SrB2Te4 (Cccm) by r²SCAN (remark: without LO-TO splitting) → highest-frequency Γ mode without LO–TO splitting 643 cm^-1
BaPbHf2O6 (Imm2) by GGA-PBEsol (remark: without LO-TO splitting) → highest-frequency Γ mode without LO–TO splitting 810 cm^-1
LaAg2Ga2 (I4/mmm) by SevenNet-l3i5 (machine-learned potential) (remark: doubtful: it relaxed to a cell whose proportions differ from the given one's by over 8%; without LO-TO splitting) → highest-frequency Γ mode without LO–TO splitting 198 cm^-1
CuAl2AsS2 (I-4m2), lattice fixed to that of CuAl2AsSe2 by GGA-PBEsol (remark: without LO-TO splitting) → highest-frequency Γ mode without LO–TO splitting 404 cm^-1
Zn2As2O7 (C2/m), at 15 GPa by GGA-PBEsol (remark: without LO-TO splitting) → highest-frequency Γ mode without LO–TO splitting 1023 cm^-1
Ti4MoIr3 (P4/mmm) by SevenNet-l3i5 (machine-learned potential) (remark: without LO-TO splitting) → highest-frequency Γ mode without LO–TO splitting 260 cm^-1
MgTiGa6 (P4/mmm) by MACE-MPA-0 (machine-learned potential) (remark: without LO-TO splitting) → highest-frequency Γ mode without LO–TO splitting 229 cm^-1
Hg5S4Se (Imm2) by GGA-PBEsol (remark: without LO-TO splitting) → highest-frequency Γ mode without LO–TO splitting 271 cm^-1
Y5Si (C2/m) by GGA-PBEsol (remark: without LO-TO splitting) → highest-frequency Γ mode without LO–TO splitting 340 cm^-1
NiCu2 (C2/m) by r²SCAN (remark: without LO-TO splitting) → highest-frequency Γ mode without LO–TO splitting 278 cm^-1
Cd7S2Te5 (R3m) by Stillinger-Weber (force field) (remark: without LO-TO splitting) → highest-frequency Γ mode without LO–TO splitting 336 cm^-1
MgHfF6 (Fm-3m) by PET-MAD-S 1.6 (machine-learned potential) (remark: without LO-TO splitting) → highest-frequency Γ mode without LO–TO splitting 651 cm^-1
LiAuH2 (R-3m) by optB88-vdW (remark: without LO-TO splitting) → highest-frequency Γ mode without LO–TO splitting 1999 cm^-1
Ba4PBiO (I4mm) by GGA-PBEsol (remark: without LO-TO splitting) → highest-frequency Γ mode without LO–TO splitting 290 cm^-1
TiNbCN (R-3m) by PET-OMAD-S (machine-learned potential) (remark: without LO-TO splitting) → highest-frequency Γ mode without LO–TO splitting 676 cm^-1
RbK2Cl3 (P-3m1) by GGA-PBEsol (remark: without LO-TO splitting) → highest-frequency Γ mode without LO–TO splitting 178 cm^-1
A15 Ti3Ir, +1.2% equibiaxial strain in (001) by GGA-PBEsol (remark: without LO-TO splitting) → highest-frequency Γ mode without LO–TO splitting 330 cm^-1
cristobalite-type PNO (I212121) by r²SCAN (remark: without LO-TO splitting) → highest-frequency Γ mode without LO–TO splitting 1283 cm^-1
Ba2ZrTiO6 (Fm-3m), [111] axis strained uniaxially by -1.5% by GGA-PBEsol (remark: without LO-TO splitting) → highest-frequency Γ mode without LO–TO splitting 787 cm^-1
Pt2AuZn3 (P4/mmm), 1.5 GPa by r²SCAN (remark: without LO-TO splitting) → highest-frequency Γ mode without LO–TO splitting 211 cm^-1
CuSn2GaO4 (C2/m), [001] axis strained uniaxially by +3% by HSE12s (remark: without LO-TO splitting) → highest-frequency Γ mode without LO–TO splitting 660 cm^-1
AuMgBi (P3m1) by HSE (remark: without LO-TO splitting) → highest-frequency Γ mode without LO–TO splitting 210 cm^-1
HfRuRhGa (F-43m) by DFT-LDA (remark: without LO-TO splitting) → highest-frequency Γ mode without LO–TO splitting 218 cm^-1
MoC (Cmcm), lattice fixed to that of MoB by r²SCAN (remark: without LO-TO splitting) → highest-frequency Γ mode without LO–TO splitting 640 cm^-1
Mg2GeSn (I4/mmm) by DFT-LDA (remark: without LO-TO splitting) → highest-frequency Γ mode without LO–TO splitting 223 cm^-1
SrGaN (P4/nmm) by GGA-PBEsol (remark: without LO-TO splitting) → highest-frequency Γ mode without LO–TO splitting 680 cm^-1
GeSi3 (P2/m) by r²SCAN (remark: without LO-TO splitting) → highest-frequency Γ mode without LO–TO splitting 503 cm^-1 [lab value: Si0.75Ge0.25 (diamond-type random alloy, Fd-3m): highest zone-centre phonon 502 cm⁻¹ (film, 300 K, Raman scattering)]
PbCd5Se6 (R3) by HSE (remark: without LO-TO splitting) → highest-frequency Γ mode without LO–TO splitting 188 cm^-1
NaHClBr (Cm), +1.5% biaxial strain in the (100) plane by r²SCAN+D3(BJ) (remark: without LO-TO splitting) → highest-frequency Γ mode without LO–TO splitting 1182 cm^-1
Al2InP3 (P6322), (10-10)-plane biaxial strain: -3.6%, cell clamped out of plane by GGA-PBEsol (remark: without LO-TO splitting) → highest-frequency Γ mode without LO–TO splitting 397 cm^-1
Ba2Ca2As2O (I4/mmm) by PET-OMAD-S (machine-learned potential) (remark: without LO-TO splitting) → highest-frequency Γ mode without LO–TO splitting 321 cm^-1
delafossite CuInO2 (R-3m), +3.6% shear strain between [11-20] and [1-100] by GGA-PBEsol (remark: without LO-TO splitting) → highest-frequency Γ mode without LO–TO splitting 656 cm^-1 [lab value: unstrained CuInO2 (3-layer polytype, R-3m): highest zone-centre phonon 678 cm⁻¹ (powder, Raman)]